[HSE06@PBE] rhombohedral CaPdF6 [No. 148], -3% biaxial strain parallel to (0001), zero out-of-plane strain: calculated minimum direct band gap = 4.523 eV
[LAK] orthorhombic Na2CuP [No. 63]: calculated minimum direct band gap = 1.253 eV
[GLLB-SC] monoclinic MgZn5S6 [No. 8], at 4 gigapascals: calculated minimum direct band gap = 4.056 eV
[GW (G0W0 from PBE)] zinc-blende GaAs [F-43m], -2% biaxial strain in the (110) plane: calculated minimum direct band gap = 1.106 eV [observed: unstrained GaAs (cubic, F-43m): band gap = 1.42 eV (direct)]
[AM05] trigonal K2BiAsSnS6 [No. 143], (0001) biaxial strain, ε = +3%: calculated minimum direct band gap = 1.275 eV
[PBEsol] hexagonal Sc2GaAlO6 [No. 187], -3.6% biaxial strain parallel to (0001), zero out-of-plane strain: calculated minimum direct band gap = 3.791 eV
[PBEsol] monoclinic RbAlPBr [No. 9], (100) biaxial strain, ε = +1.5%: calculated minimum direct band gap = 1.912 eV
[PBE] cubic KLaHf2O6 [No. 225]: calculated minimum direct band gap = 2.651 eV
[GW (G0W0 from PBE)] B1 LiCl, at 3 gigapascals: calculated minimum direct band gap = 9.544 eV [observed: LiCl (NaCl structure, Fm-3m) at ambient pressure: band gap = 9.4 eV]
[rSCAN] rhombohedral SrAl2B2O7 [No. 155]: calculated minimum direct band gap = 5.281 eV
[HSE06@PBE] 2H-MoTe2 [No. 194], (0001) biaxial strain, ε = +2%: calculated minimum direct band gap = 1.326 eV [observed: MoTe2 (P63/mmc): smallest direct gap = 1.06 eV (roughly, as the A exciton's energy, at an unstated temperature, by spectroscopic ellipsometry, on exfoliated multilayer flakes)]
[PBEsol] tetragonal MgZnSi2As4 [No. 82], uniaxially strained by -2.4% along [110]: calculated minimum direct band gap = 1.080 eV
[GW (G0W0 from PBE)] tetragonal MgHgS2 [No. 115]: calculated minimum direct band gap = 2.000 eV
[PBE] SnSiO4 [Pmmm]: calculated minimum direct band gap = 1.424 eV
[AM05] orthorhombic GeSi3 [No. 63], uniaxially strained by +1.5% along [001]: calculated minimum direct band gap = 0.444 eV
[GW (G0W0 from PBE)] argutite (GeO2), uniaxially strained by -1.6% along [100]: calculated minimum direct band gap = 3.126 eV [observed: unstrained GeO2 (rutile, P42/mnm): band gap = 4.68 eV]